Computed values

| Crystal | Space group | Case | measured | Functional | Remark | Result |
|---|---|---|---|---|---|---|
| BeCd2ZnSe4 | Pm | -0.75% biaxial strain in the (100) plane | - | PBE0@PBE | - | theoretical min. direct gap 2.498 eV |
| HfCo2NiSi4 | Pm | - | - | r2SCAN | - | average volume per atom 12.8 Å³/atom |
| Ti4VCN4 | R3m | - | - | r2SCAN | doubtful: it includes the strain energy of another functional's geometry | formation energy -1.66 eV per atom |
| Na2GeO3 (sodium metagermanate) | Cmc2_1 | (001)-plane biaxial strain: +2.25%, cell clamped out of plane | - | HSE06@PBE | - | theoretical min. direct gap 4.920 eV |
| Ba2TiTaO6 | P4/mmm | applied [100]–[001] shear of +3.38% | - | PBE | without LO-TO splitting | maximum zone-center phonon frequency (no LO-TO splitting) 584 cm^-1 |
| HfTi7Si8 | Pmmm | ε_[010] = -1.6%, uniaxial | - | PET-MAD-S 1.6 (machine-learned potential) | - | average volume per atom 14.8 Å³/atom |
| RuNi3SiGe3 | Pm | - | - | r2SCAN | - | electronic DOS in a window of about ±0.2 eV centered on the Fermi energy 0.260 states/eV per atom |
| Sn4S4Se3Te | P3m1 | ε_[11-20] = -1%, uniaxial | - | PBE+D3(BJ) | - | average volume per atom 24.5 Å³/atom |
| Pd2ZnBi | Fm-3m | cell parameters taken from Pd2AgBi | - | PBEsol | - | bulk modulus B 110 GPa |
| Sb10Te3 | R-3m | +3% biaxial strain in the (0001) plane, other dimensions held | - | LAK | - | electronic DOS in a window of about ±0.4 eV centered on the Fermi energy 0.167 states/eV per atom |
| GeTiO4 | Cmmm | - | - | PBE0 | - | theoretical min. direct gap 3.551 eV |
| CoMn | R-3m | +3.6% shear strain between [11-20] and [0001] | - | PBE | doubtful: the cells may be in different spin or electronic states, so their differences needn't come from the stated change | net magnetization 0.09 μ_B/atom |
| LiNiF4 | Cmmm | - | - | LDA | - | theoretical energy band gap 0.00 eV |
| cinnabar-type cadmium(II) telluride | P3_121 | - | CdTe (F-43m): shear modulus 14.2 GPa, Poisson's ratio 0.4, longitudinal speed of sound 3.08 km/s; CdTe (cubic, F-43m): Young's modulus 36.52 GPa; CdTe (zincblende, F-43m): transverse speed of sound 1.7 km/s (300 K) | PET-OMat-S (machine-learned potential) | - | Voigt–Reuss–Hill shear modulus 14.89 GPa; Hill-averaged Young's modulus 39.65 GPa; relative energy vs. the wurtzite polymorph 97.30 meV per atom; VRH Poisson's ratio 0.331; polycrystalline longitudinal elastic wave velocity vl 3.094 km s⁻¹; transverse acoustic velocity vT in polycrystalline form 1.554 km s⁻¹ |
| PbPdS2 | Imma | - | - | TPSS | - | theoretical energy band gap 0.28 eV |
| HfCoNiSi2 | I-4m2 | ε_[001] = -3%, uniaxial | - | PBE | - | net magnetization 0.15 μ_B/atom |
| Mo2S3Te | P3m1 | ε_[0001] = -1.5%, uniaxial | - | LDA | - | average volume per atom 18.3 Å³/atom |
| CoNi2Sn6 | I4/mmm | -1.6% biaxial strain in the (001) plane | - | LDA | - | theoretical energy band gap 0.00 eV |
| V3C2F | P-4m2 | on the lattice of Ti3C2F | - | PBEsol | - | electronic DOS in a window of about ±0.2 eV centered on the Fermi energy 0.976 states/eV per atom; spin polarization near the Fermi level 48.36 %; largest on-site spin moment 0.877 μB |
| WMoS4 | - | sheet, +0.5% biaxial strain in its plane | - | PBE | - | theoretical min. direct gap 1.657 eV |
| AuCu5Sn6 | C2/m | biaxially strained by +3% in the (010) plane | - | PET-OMat-S (machine-learned potential) | - | average volume per atom 20.6 Å³/atom |
| Ti3W3Al2C4 | P3m1 | - | - | PBEsol | doubtful: it includes the strain energy of another functional's geometry | formation energy -0.55 eV per atom |
| Ge3Si7 | Imm2 | biaxially strained by +3% in the (001) plane | Si0.70Ge0.30 (alloy, amorphous): optical gap 1.5 eV (film, hydrogenated amorphous alloy) | HSE06@PBE | - | theoretical energy band gap 0.60 eV |
| SnWO5 | Cc | external pressure of 4 GPa | - | MS2 | - | theoretical energy band gap 1.61 eV |
| Zr2NbWC4 | C2/m | +2.4% uniaxial strain along [100] | - | r2SCAN | - | average volume per atom 11.9 Å³/atom |
| L12 Ni3Pt | - | - | - | PBE | - | bulk modulus B 204 GPa |
| MgMnV4O8 | Imm2 | - | - | PBE+U | - | unit-cell parameter a 5.967 Å; b 6.108 Å; c lattice constant 8.723 Å |
| cubic strontium titanium oxide | Pm-3m | ε_[001] = -1%, uniaxial | SrTiO3 (Pm-3m): electron mass 1.5 mₑ (a cyclotron mass, at a low temperature, by quantum oscillations, on electron-doped single crystals) | r2SCAN | - | electron effective mass m* 0.60 m_e |
| tetragonal BaTiO3 | P4mm | +2% uniaxial strain along [100], other dimensions held | - | rigid-ion Morse (force field) | doubtful | lowest Γ-point phonon frequency excluding acoustic modes (imaginary reported as negative) 185.2 cm^-1 |
| calcite-type ferric borate | - | antiferromagnetic order between adjacent (0001) planes | - | r2SCAN | - | theoretical energy band gap 1.67 eV |
| Mg2SeTe | R3m | - | - | PBEsol | - | average volume per atom 29.6 Å³/atom |
| MoPb2 | P6_222 | - | - | MACE-MPA-0 (machine-learned potential) | - | average volume per atom 22.6 Å³/atom |